Computed values

## (10-10) wurtzite magnesium telluride surface, t<sub>film</sub> = 8.0 Å
WC results
conduction band minimum below the vacuum level: 3.4 eV

## V<sub>2</sub>SnMoO<sub>8</sub> in Immm
WC results
calculated E<sub>g</sub>: 0.0 eV

## Hf<sub>4</sub>TaS<sub>6</sub>Te<sub>4</sub> in P-3m1, neutral S self-interstitial, simulation box of 45 atoms
vdW-DF-cx results
DOS within ~0.4 eV of E<sub>F</sub>: 0.423 states/eV per atom

## AlGa3Te2Se2 in Cm
PET-OMat-S+D3(BJ) (machine-learned potential) results
E<sub>f</sub>: -0.4 eV atom⁻¹

## Cu<sub>6</sub>Br<sub>2</sub>FI<sub>3</sub> in P31m
LDA results
volume: 22 Å³ per atom

## TiTaC<sub>2</sub> in R-3m, Ta-site Nb, 1 out of 7
PBEsol results
unit-cell edge length a: 3.095 Å
c lattice constant: 15.10 Å
average nearest-neighbor distance at the 6-coordinate dopant site: 2.207 Å
per-atom volume change ΔV/V<sub>0</sub>: 0.016 %

## AlBN2 in P-4m2
PBE results
one-third of the trace of the high-frequency dielectric tensor: 4.825
polarization-averaged long-wavelength refractive index: 2.197
refractive index difference n<sub>e</sub> − n<sub>o</sub>: 0.005

## KTaO3 in Pm-3m, neutral Ta vacancy, 35-atom cell
PBE results
cell spin magnetic moment: 5 Bohr magnetons
maximum site-projected spin moment: 0.401 Bohr magnetons

## AuCuSn8 in C222
PET-MAD-S 1.6 (machine-learned potential) results
volume: 25 Å³ per atom

## ordered W<sub>0.75</sub>Mo<sub>0.25</sub>S<sub>2</sub> in P-6m2, neutral vacant S site (site 2 of 4), simulation box of 48 atoms
PBE+D3(BJ) results
calculated widest DOS gap near the Fermi level E<sub>F</sub>: 0.398 eV
calculated HOMO-LUMO gap: 0.398 eV
experimental value: W0.75Mo0.25S2 (alloy, P63/mmc): band gap = 2.27 eV (1 layer, 300 K, scanning tunnelling spectroscopy)

## aluminum tantalate in Pbcn
r2SCAN results
unit-cell edge length a: 4.475 Å
unit cell dimension b: 11.30 Å
c lattice constant: 4.758 Å
experimental value: a = 4.473, b = 11.308, c = 4.775 Å (diffraction, on the paper's own axes)

## tungsten trisulfide in P4/ncc, two-dimensional crystal, 1 layer thick
PBE+D3(BJ) results
energy of cleavage: 0.4 J/m²